Task: estimate the PBEsol result for the P_O defect in Na3OCl (Pm-3m, no. 221) (25% P-doped).
Answer: net spin magnetisation per cell 1 μB and maximum atom-resolved spin moment 0.348 μB

Task: estimate the PBEsol result for the Sc_Ta defect (15-fold site) in Ti3Ta2Si3 (Ama2, no. 40) (12.5% Sc-doped).
Answer: electronic DOS in a window of about ±0.4 eV centered on the Fermi energy 0.704 states/eV per atom

Task: estimate the LDA result for Cu2Mn2AsSb (P4mm).
Answer: electronic DOS in a window of about ±0.4 eV centered on the Fermi energy 0.410 states/eV per atom, spin polarization near E_F -0.83 % and maximum atom-resolved spin moment 3.699 μB

Q: What does PBEsol give for the (100) face of WMo2 (Fmmm, no. 69) (7.8 Å thick film)?
A: The E_surf is 3.86 J/m^2.

Q: What does PBEsol give for TiSiN2O (Cc, no. 9)?
A: The computed E_g is 2.51 eV.

Task: estimate the PBEsol result for rhombohedral perovskite LaAlO3.
Answer: volume 10.8 Å³/atom
As measured, it has a volume of 10.85 Å³/atom (diffraction).

Q: What does PBEsol give for ordered Ba0.5Sr0.5Hf0.5Ti0.5O3 (F-43m, no. 216)?
A: The effective mass of electrons is 0.63 m0.

Task: estimate the revPBE result for the (10-10) face of wurtzite AlAs (17.4 Å thick film).
Answer: computed E_g 1.62 eV
Experimentally, bulk AlAs (F-43m) has a band gap of 2.23 eV.